Computed values

## monoclinic Ge2 N4 Si1 (space group Cc, monoclinic), (001) biaxial strain, ε = +1.5%
PBE+D3(BJ) results
calculated direct band gap: 2.454 eV

## Pt1 S1 Se3 Sn1, 2D slab
DFT-PBE results
calculated direct band gap: 1.061 eV

## cubic diamond (C), (111) biaxial strain, ε = -1.5%
GW (G0W0 from PBE) results
calculated direct band gap: 7.040 eV
experiment: unstrained C (Fd-3m): smallest direct gap 7.3 eV (ultraviolet reflectance with Kramers-Kronig analysis)

## monoclinic Cu2 O2 Pb1 (space group C2/c, monoclinic), (010) biaxial strain, ε = -0.75%
SCAN results
calculated direct band gap: 0.906 eV
experiment: unstrained Cu2 O2 Pb1 (C2/c): band gap 1.7 eV (powder, optical measurement)

## tetragonal BaTiO3 (space group P4mm, tetragonal)
PBE+U results
calculated direct band gap: 2.517 eV
experiment: smallest direct gap 3.13 eV (tetragonal, single crystal, 298 K, from k^2 extrapolation, optical absorption edge)

## Mo2S3Te (space group P3m1), +1.5% uniaxial strain along [0001], other dimensions held
DFT (LDA) results
calculated direct band gap: 1.028 eV

## orthorhombic Mg1 Na2 Se2 (space group Ibam, orthorhombic)
PBE0 results
calculated direct band gap: 3.796 eV

## monoclinic S1 Se3 W2 (space group P2/m, monoclinic), (001) biaxial strain, ε = +2%
PBE+D3(BJ) results
calculated direct band gap: 1.257 eV